First-principles data

HISS gives La2RhPd (Amm2) a volume of 24.8 Å³/atom.
PET-OMat-S (machine-learned potential) predicts that zinc blende cadmium(II) sulfide (+0.5% uniaxial strain along [001]) has a volume of 26.2 Å³/atom. In the lab, unstrained CdS (F-43m) shows a volume of 24.81 Å³/atom (diffraction).
AM05 gives RuPt (Pm-3m) a volume of 14.4 Å³/atom.
GGA-PBEsol gives Si5C (I-4m2) a volume of 16.4 Å³/atom.
r²SCAN predicts that Y2Fe2CSi2 (C2/m) (at 4.5 GPa) has a volume of 14.8 Å³/atom.
GGA-PBEsol predicts that Ca3Zn2Ga (P4/mmm) (+0.5% biaxial strain in the (100) plane) has a volume of 23.7 Å³/atom.
SG4 predicts that CdY4Zn2Al (R-3m) has a volume of 23.1 Å³/atom.
r²SCAN predicts that ZnIn2HfO6 (R3) has a volume of 12.2 Å³/atom.
r²SCAN gives Sc2InAlN4 (P2/m) (+3.6% uniaxial strain along [100]) a volume of 11.2 Å³/atom.
r²SCAN gives ZrGeO4 (Cmmm) (+1.5% biaxial strain in the (001) plane) a volume of 11.4 Å³/atom. As measured, unstrained ZrGeO4 (I41/a) has a volume of 10.41 Å³/atom (diffraction).
r2SCAN+rVV10 gives Y2Ir2In (Immm) a volume of 21.2 Å³/atom.
PET-OMAD-S (machine-learned potential) predicts that copper(II) oxide (R3m) has a volume of 11.0 Å³/atom. Experiment gives CuO (C2/c) a volume of 10.13 Å³/atom (diffraction).
HISS predicts that RuPd2Al3 (P4/mmm) has a volume of 13.7 Å³/atom.
r²SCAN gives AgBaIrH6 (F-43m) a volume of 12.3 Å³/atom.
SCAN+rVV10 gives GeCl3 (R-3) a volume of 29.1 Å³/atom.
AM05 gives Ba2Mg3In (R-3m) a volume of 31.6 Å³/atom.